Formula	Symmetry	Method	Remark	Longitudinal wave velocity vl [km s⁻¹]	Shear wave velocity [km s⁻¹]	Debye temperature θD [K]	measured
wolframite-type zinc tungstate	-	RPBE	it relaxed far from the starting structure	2.92	1.71	134	-
L10 TiRh	-	BLYP	-	5.23	2.13	287	TiRh (phase not stated): Debye temperature = 383 K (calorimetric)
tetradymite-type Sb2Te2Se	-	optB88-vdW	-	3.11	1.80	181	-
lanthanum oxysulfate (La2O2(SO4))	#15	r2SCAN+D4	-	5.58	2.79	389	Debye temperature = 360 K (powder, calorimetric, common value for Y, La, Eu compounds, ±50 K)
type-II clathrate Na3Si17	-	optB88-vdW	-	7.70	4.47	542	Debye temperature = 575 K (type-II clathrate, calorimetric, heat capacity)
YAG (yttrium aluminum garnet)	#230	r2SCAN+rVV10	-	8.66	4.99	748	longitudinal speed of sound = 8.52 km/s (garnet, 298 K, zero-pressure intercept of fit to high-pressure data, sideband fluorescence), transverse speed of sound = 5.03 km/s (garnet, single crystal), Debye temperature = 741 K (garnet, single crystal, from elastic constants, from measured elastic constants, Brillouin scattering)
KOs2O6	#227	MS2	-	6.18	3.58	486	Debye temperature = 280 K (β-pyrochlore)
AlB2-type CrB2	P6/mmm	vdW-DF-cx	-	9.88	6.01	1001	Debye temperature = 726 K
cubic Laves phase ZrV2	-	DFT (PBE)	-	4.83	1.12	149	Debye temperature = 219 K (Laves phase, calorimetric)
Ag	Fm-3m	PBE+D3	-	3.87	1.82	234	longitudinal speed of sound = 3.6 km/s (isotropic), transverse speed of sound = 1690 m/s (fcc), Debye temperature = 227 K (from the heat capacity)
cubic aluminium phosphide	-	optB88-vdW	-	8.00	4.58	546	Debye temperature = 687 K (300 K)
skutterudite EuOs4Sb12	-	DFT (PBE)	-	4.12	2.23	252	Debye temperature = 304 K (filled skutterudite, single crystal, calorimetric, fitted together with an Einstein mode)
galena (lead(II) sulfide)	#225	DFT (PBEsol)	-	3.67	2.06	222	longitudinal speed of sound = 3450 m/s (300 K, ultrasonic pulse-echo), transverse speed of sound = 1910 m/s (NaCl type), Debye temperature = 227 K (200 K, calorimetric)
germanium-I	-	optB88-vdW	-	4.85	2.98	339	longitudinal speed of sound = 5.295 km/s (cubic, 0 K), transverse speed of sound = 3.26 km/s, Debye temperature = 374 K (pure)
pyrite iron(II) disulfide	#205	AM05	-	8.56	5.39	756	longitudinal speed of sound = 8.1 km/s (pyrite), transverse speed of sound = 5.006 km/s (295 K, Voigt-Reuss-Hill average of measured elastic constants), Debye temperature = 645 K (pyrite, calorimetric)
Na2Ti2As2O	#139	optB88-vdW	-	5.20	2.79	350	-
cadmium silicon phosphide (CdSiP2)	#122	revTPSS	-	5.67	3.04	363	Debye temperature = 282 K (chalcopyrite)
marcasite-type chromium diantimonide	-	r2SCAN+D4	-	4.35	2.60	299	Debye temperature = 291.1 K (single crystal, calorimetric, T^3 fit of low-temperature heat capacity)
scheelite-type SrMoO4	I41/a	rev-vdW-DF2	-	5.00	2.72	368	longitudinal speed of sound = 5.079 km/s (Hill average from single-crystal elastic constants, ultrasonic pulse), transverse speed of sound = 2.83 km/s (298 K, Hill average from single-crystal elastic constants, ultrasonic pulse), Debye temperature = 252 K (scheelite, from elastic constants)
A15 niobium-germanium	-	DFT (PBE)	-	5.44	2.61	338	longitudinal speed of sound = 5.78 km/s (300 K), transverse speed of sound = 2.9 km/s (300 K), Debye temperature = 302 K (calorimetric, crystalline, low-temperature limit)
CaFe4Sb12	Im-3	PBE+D3	-	4.61	2.61	305	-
indium(III) antimonide-I	-	RPBE	-	3.33	1.91	186	longitudinal speed of sound = 3.8 km/s, transverse speed of sound = 1.91 km/s (293 K), Debye temperature = 202 K
cobalt triantimonide skutterudite	-	optB88-vdW	-	4.64	2.77	316	longitudinal speed of sound = 4.65 km/s (skutterudite, 298 K, 95% dense), transverse speed of sound = 2.643 km/s, Debye temperature = 307 K (skutterudite)
Ti2GeC MAX phase	P63/mmc	r2SCAN+rVV10	-	7.58	4.54	632	Debye temperature = 728 K (211 MAX phase, from elastic constants)
hexagonal close-packed ruthenium metal	-	OFR2	-	7.05	4.09	569	longitudinal speed of sound = 6728 m/s (polycrystal, 293 K), transverse speed of sound = 3740 m/s (hcp), Debye temperature = 600 K (hexagonal)
V4O7	P-1	r2SCAN+D3	-	8.39	4.30	664	Debye temperature = 729 K
hcp Tc	P63/mmc	optB86b-vdW	-	6.65	3.55	486	longitudinal speed of sound = 6220 m/s, or 6.22 km/s (hcp, polycrystal, 298 K), transverse speed of sound = 3270 m/s, or 3.27 km/s (hcp, polycrystal, 298 K), Debye temperature = 411 K (A3)
Na2Ti2Sb2O	#139	rVV10	-	4.42	2.40	286	Debye temperature = 209 K (calorimetric, low-temperature heat capacity fit)
hexagonal close-packed thulium	-	MS2	-	3.10	1.86	200	longitudinal speed of sound = 3.02 km/s, transverse speed of sound = 1.77 km/s, Debye temperature = 200 K (0 K, from elastic constants)
alpha-bismuth(III) oxide	#14	PBE+D3	-	3.39	1.86	239	Debye temperature = 316 K (α)
LuNiC2	#38	DFT (r2SCAN)	-	5.90	3.43	497	LuNiC2 (monoclinic CDW superstructure, Cm): Debye temperature = 500 K (single crystal, calorimetric, low temperature specific heat)
AuCu3-type YbIn3	-	revTPSS	-	3.43	2.03	234	-